- rocksalt europium sulphide: LDA cell length a 5.654 angstrom; vs experiment: a = 5.971 Å (NaCl type, 298 K)
- AlHfAu2 (space group Fm-3m): BEEF-vdW cell length a 6.645 angstrom; vs experiment: a = 6.55 Å (Cu2AlMn type, from two-phase alloy of this nominal composition, X-ray powder diffraction)
- CsBa2SnS4Cl (space group P21/c): r2SCAN cell length a 10.039 angstrom, lattice parameter b 8.904 angstrom, c-axis length 12.676 angstrom, interaxial angle β 90.87 °
- CrF2 (chromous fluoride) (space group P21/c): r2SCAN cell length a 3.580 angstrom, lattice parameter b 4.663 angstrom, c-axis length 5.508 angstrom, interaxial angle β 121.76 °; vs experiment: a = 3.513, b = 4.713, c = 5.565 Å (293 K, powder XRD, on the paper's own axes)
- FeCaSi2O6 (space group C2/c): HSEsol cell length a 9.783 angstrom, lattice parameter b 8.947 angstrom, c-axis length 5.219 angstrom, interaxial angle β 104.80 °; vs experiment: a = 9.851, b = 9.021, c = 5.252 Å (powder XRD, on the paper's own axes)
- pyrite-type osmium ditelluride: rVV10 cell length a 6.561 angstrom; vs experiment: a = 6.38 Å (C2 (pyrite type), diffraction)
- orthorhombic perovskite lanthanum scandium oxide: PBE cell length a 5.835 angstrom, lattice parameter b 8.145 angstrom, c-axis length 5.698 angstrom; vs experiment: a = 5.794, b = 8.095, c = 5.678 Å (295 K, on the paper's own axes)
- MoI2 (space group Cmce): r2SCAN-L cell length a 16.577 angstrom, lattice parameter b 12.804 angstrom, c-axis length 12.800 angstrom; vs experiment: a = 15.803, b = 12.562, c = 12.562 Å (diffraction, on the paper's own axes)
- pyrite-type RuS2 (space group Pa-3): AM05 cell length a 5.572 angstrom; vs experiment: a = 5.6 Å (pyrite, 298 K, X-ray diffraction)
- Tl4Nb2S11 (space group P-1): RPBE (remark: it relaxed far from the starting structure) cell length a 8.897 angstrom, lattice parameter b 9.928 angstrom, c-axis length 14.020 angstrom, α 74.46 °, interaxial angle β 87.58 °, unit cell angle ∠(a, b) 84.38 °
- spodumene (AlLiSi2O6): rVV10 cell length a 9.602 angstrom, lattice parameter b 8.459 angstrom, c-axis length 5.277 angstrom, interaxial angle β 110.52 °; vs experiment: a = 9.465, b = 8.393, c = 5.219 Å (single crystal, single-crystal XRD at ambient pressure, on the paper's own axes)
- rhodochrosite (MnCO3) (space group R-3c): r2SCAN cell length a 4.768 angstrom, c-axis length 15.593 angstrom; vs experiment: a = 4.768, c = 15.635 Å (rhodochrosite, single crystal, X-ray diffraction)
- NaNO2 (sodium nitrite) (space group Imm2): r2SCAN cell length a 3.481 angstrom, lattice parameter b 5.376 angstrom, c-axis length 5.501 angstrom; vs experiment: a = 3.642, b = 5.375, c = 5.653 Å (diffraction, on the paper's own axes)
- α-Sn2Hg3K2S8: vdW-DF3-opt2 cell length a 19.620 angstrom, lattice parameter b 9.950 angstrom, c-axis length 8.371 angstrom; vs experiment: a = 19.563, b = 9.853, c = 8.467 Å (single crystal, single-crystal X-ray diffraction, on the paper's own axes)
- ottemannite Sn2S3 (space group Pnma): PBE0 cell length a 9.223 angstrom, lattice parameter b 3.742 angstrom, c-axis length 14.625 angstrom; vs experiment: a = 8.864, b = 3.747, c = 14.02 Å (diffraction, on the paper's own axes)
- TeI4 (space group I41/amd): HSEsol cell length a 17.109 angstrom, c-axis length 11.712 angstrom; vs experiment: a = 16.12, c = 11.2 Å (tetragonal, X-ray diffraction)
- FeI2 (iron diiodide) (space group P-3m1): PBE+D3 (remark: D3 may have made this false) cell length a 3.964 angstrom, c-axis length 6.599 angstrom; vs experiment: a = 4.04, c = 6.74 Å (CdI2 type)
- C15 Zn2Hf: PBE0 cell length a 7.347 angstrom; vs experiment: a = 7.32 Å (diffraction)
- Ni12LaB6 (space group Cmc21): B3LYP cell length a 9.637 angstrom, lattice parameter b 7.459 angstrom, c-axis length 11.143 angstrom; vs experiment: a = 9.598, b = 7.414, c = 11.075 Å (diffraction, on the paper's own axes)
- Sn2ZnNa2S6 (space group Fdd2): r2SCAN+D3 cell length a 12.988 angstrom, lattice parameter b 23.441 angstrom, c-axis length 7.227 angstrom; vs experiment: a = 12.951, b = 23.58, c = 7.285 Å (293 K, diffraction, on the paper's own axes)
- B2 ScAl (space group Pm-3m): HSE06+D3 cell length a 3.304 angstrom; vs experiment: a = 3.388 Å
- SbTeI (antimony telluride iodide) (space group C2/m): SCAN cell length a 14.271 angstrom, lattice parameter b 4.265 angstrom, c-axis length 9.496 angstrom, interaxial angle β 129.87 °; vs experiment: a = 13.698, b = 4.229, c = 9.191 Å (monoclinic, single crystal, single-crystal XRD, on the paper's own axes)
- β-pyrochlore Os2CsO6: r2SCANh cell length a 10.136 angstrom; vs experiment: a = 10.149 Å (β-pyrochlore)
- CaIrO3 (space group Cmcm): r2SCAN+D3 cell length a 3.162 angstrom, lattice parameter b 9.728 angstrom, c-axis length 7.269 angstrom; vs experiment: a = 3.135, b = 9.876, c = 7.295 Å (2 K, diffraction, on the paper's own axes)